Simulation summary

β-Ga2O3 in C2/m, (100) surface, 11.9 Å film; DFT (PBE); theoretical band gap 2.3 eV; vs measured: bulk Ga2O3 (β, C2/m): optical gap = 4.7 eV (single crystal, (100) face, UV transmission)
CaBe2Ge2-type As₂LaNi₂; DFT (PBE); density of states within about 0.2 eV of the Fermi level 0.418 states/eV per atom
trigonal H₂Mg₄O₅ in No. 164, freestanding sheet, 2-layer-thick film; PBE+D3(BJ); ionization energy 3.6 eV
orthorhombic CaSiSr in No. 62; DFT (PBEsol); volume 29 Å³/atom; vs measured: volume = 30.63 Å³/atom (diffraction)
tetragonal AuCuSn in No. 139, (001)-oriented surface, 12.8 Å thick film; DFT (PBEsol); work function 4.6 eV
LiSbBr4 in R-3m, neutral Br vacancy (next to 3 Li), 24-atom cell, from the pure elements; DFT-LDA (remark: doubtful: it includes the strain energy of another functional's geometry); formation energy -1.4 eV
MgPb in Pmma, (001) surface, 21.4 Å film; DFT-LDA (remark: doubtful: it includes the strain energy of another functional's geometry); surface energy 0.6 J/m2
InTe in Fm-3m, (001) surface, 9.4 Å film; DFT (PBE); work function 4.5 eV
Hf2Ti2NbN5 in Imm2, neutral N vacancy (site 5 of 5), 50-atom cell, from the pure elements; DFT (PBEsol); formation energy 2.5 eV
trigonal CNNb₂ in No. 156, (112̄0)-oriented surface, 8.1 Å thick film; DFT (PBEsol); mean distance to the nearest neighbour 2.001 Å; distance between the film's outermost nuclei 6.646 Å; shortest distance between two atoms 1.956 Å
trigonal SSeW in No. 164, freestanding sheet, 3-layer-thick film; r2SCAN meta-GGA; mean electron effective mass 0.55 m_e
monoclinic B₆GaInN₄P₄ in No. 8; DFT (PBE) (remark: doubtful: it includes the strain energy of another functional's geometry); formation energy -0.2 eV/atom